- Bi7Ga16MoS32 (space group #79): r²SCAN volume 24.6 Å³ per atom
- Ba3Hg8Sn3 (space group #71): r²SCAN volume 29.0 Å³ per atom
- LuSc(BO3)2 (space group #148): HSE06 volume 10.7 Å³ per atom
- SrAu2O4 (space group #88): r²SCAN volume 14.0 Å³ per atom; vs observed: volume = 13.88 Å³/atom (diffraction)
- LaIrO3 (space group #62): r2SCANh volume 12.6 Å³ per atom
- Gd2Ni2In (space group #65): r²SCAN volume 20.7 Å³ per atom
- BiCuS (space group Pnma): r2SCAN+rVV10 volume 23.4 Å³ per atom
- LiWO3 (space group #161): r²SCAN volume 10.4 Å³ per atom
- Rh16W7SbO48 (space group #69), no spin: r²SCAN volume 10.8 Å³ per atom
- ThReB4 (space group #65): r2SCAN+rVV10 volume 11.1 Å³ per atom
- Cs24Cr7O25(SeO3) (space group #1): HSE06 volume 24.3 Å³ per atom
- Ba2PtGa (space group #160): optB86b-vdW volume 36.6 Å³ per atom
- InGaAsP (space group R3m): r²SCAN volume 24.3 Å³ per atom
- ferroferric oxide (space group #74): r2SCAN+U volume 10.7 Å³ per atom; vs observed: Fe3O4 (Fd-3m): volume = 10.54 Å³/atom (12 K, diffraction)
- BaBAsO5 (space group #152): r²SCAN volume 13.8 Å³ per atom; vs observed: BaBAsO5 (P31): volume = 13.54 Å³/atom (diffraction)
- selenium oxydifluoride (space group #4): r2SCAN+rVV10 volume 13.5 Å³ per atom; vs observed: SeOF2 (Pca21): volume = 16.44 Å³/atom (diffraction)